Simulation summary

- Ti$_5$CN$_4$ (R-3m, No. 166): r2SCAN modulus of rigidity 205.1 GPa, Young's modulus of elasticity 498 GPa; vs experiment: Ti5CN4 (alloy, Fm-3m): Young's modulus = 451 GPa (298 K, sound velocity)
- ordered Rb$_{0.25}$Na$_{0.75}$Ag$_2$ (P3m1, No. 156): r2SCAN modulus of rigidity 19 GPa, Young's modulus of elasticity 49 GPa
- CdIn$_3$AsTe$_4$ (P1, No. 1): r2SCAN+rVV10 modulus of rigidity 17 GPa, Young's modulus of elasticity 44 GPa
- NiTi$_6$N$_4$ (Cmcm, No. 63): r2SCAN modulus of rigidity 140 GPa, Young's modulus of elasticity 351 GPa
- La$_3$Ge$_2$Cl (Immm, No. 71): r2SCAN modulus of rigidity 32 GPa, Young's modulus of elasticity 79 GPa
- TlIBr (I4/mmm, No. 139): r2SCAN+rVV10 modulus of rigidity 5 GPa, Young's modulus of elasticity 14 GPa
- HfTa$_3$C$_2$ (P-3m1, No. 164): r2SCAN modulus of rigidity 94 GPa, Young's modulus of elasticity 249 GPa
- MgMn$_3$Cr$_8$O$_{16}$ (P-4m2, No. 115): r2SCAN+U modulus of rigidity 70 GPa, Young's modulus of elasticity 186 GPa
- Ti2W2C3 (C2/m): r2SCAN modulus of rigidity 166 GPa, Young's modulus of elasticity 411 GPa
- CaRhBi$_2$ (P4/nmm, No. 129): r2SCAN modulus of rigidity 25 GPa, Young's modulus of elasticity 64 GPa
- Y$_5$Ir$_2$O$_{12}$ (C2/m, No. 12): r2SCAN modulus of rigidity 70 GPa, Young's modulus of elasticity 183 GPa
- NbVGeC (P-3m1): r2SCAN modulus of rigidity 101 GPa, Young's modulus of elasticity 258 GPa
- V$_{12}$O$_{29}$ (C2/m, No. 12): r2SCAN modulus of rigidity 43 GPa, Young's modulus of elasticity 110 GPa
- GdCrTeO6 (P-31c): r2SCAN+U modulus of rigidity 75 GPa, Young's modulus of elasticity 193 GPa
- AuPb (P63/mmc): r2SCAN modulus of rigidity 17 GPa, Young's modulus of elasticity 47 GPa
- Pd4InGe (Pnma): r2SCAN modulus of rigidity 25 GPa, Young's modulus of elasticity 69 GPa